AM05 run on Cu3Au-type PtCu₃ (remark: without LO-TO splitting) finished: highest zone-center phonon frequency = 252 cm⁻¹
GGA-PBEsol run on GeTa3C3Sn (Amm2) (remark: without LO-TO splitting) finished: highest zone-center phonon frequency = 641 cm⁻¹
GGA-PBEsol run on PbBiO₂F (P2₁/m), -1.5% uniaxial strain along [001] (remark: without LO-TO splitting) finished: highest zone-center phonon frequency = 466 cm⁻¹
PET-MAD-S 1.6+D3(BJ) (machine-learned potential) run on 1T-HfSe2 (P-3m1), +0.8% uniaxial strain along [1-100] (remark: without LO-TO splitting) finished: highest zone-center phonon frequency = 226 cm⁻¹
GGA-PBEsol run on RbCl2 (C2/m), on the lattice of CsCl2 (remark: without LO-TO splitting) finished: highest zone-center phonon frequency = 368 cm⁻¹
Stillinger-Weber (force field) run on CdZn₂Se₃ (P3m1) (remark: without LO-TO splitting) finished: highest zone-center phonon frequency = 325 cm⁻¹
Stillinger-Weber (force field) run on β-mercury sulfide (F-43m), +0.5% uniaxial strain along [001] (remark: without LO-TO splitting) finished: highest zone-center phonon frequency = 349 cm⁻¹ [measured: HgS (F-43m): highest zone-centre phonon = 177 cm⁻¹ (film, optical spectra)]
GGA-PBEsol run on Ti₂Os₃P₂ (R3m) (remark: without LO-TO splitting) finished: highest zone-center phonon frequency = 332 cm⁻¹